orthorhombic ordered Cd0.25Hg0.75S (space group Amm2)
functional: HSE06 hybrid DFT
theoretical VBM–CBM gap: 0.60 eV

monoclinic Sn3TeSe3(001) surface (space group P21/m), t_film = 11.6 Å
functional: DFT-LDA
theoretical VBM–CBM gap: 0.00 eV

CdI2 (space group P-3m1), sheet, 4 layers
functional: TASK
theoretical VBM–CBM gap: 3.54 eV
expt.: bulk CdI2 (P63mc): band gap 3.47 eV (an indirect gap, at an unstated temperature, from the absorption edge)

monoclinic Zr5S2(001) surface (space group C2/c), t_film = 6.4 Å
functional: HSE06 hybrid DFT
theoretical VBM–CBM gap: 0.00 eV

TaPt, (110) thin film, film thickness ca. 9 Å, Miller–Bravais indices {11-22} in the underlying hexagonal lattice
functional: HSE06 hybrid DFT
theoretical VBM–CBM gap: 0.00 eV

Mn6BGe2 (space group P-62m)
functional: DFT-LDA
theoretical VBM–CBM gap: 0.00 eV

monoclinic Ge5SnSiC (space group Cm)
functional: HSE06 hybrid DFT
theoretical VBM–CBM gap: 0.00 eV

monoclinic SrReO3(100) surface (space group C2/m), t_film = 12.3 Å
functional: HSEsol+SOC
theoretical VBM–CBM gap: 1.74 eV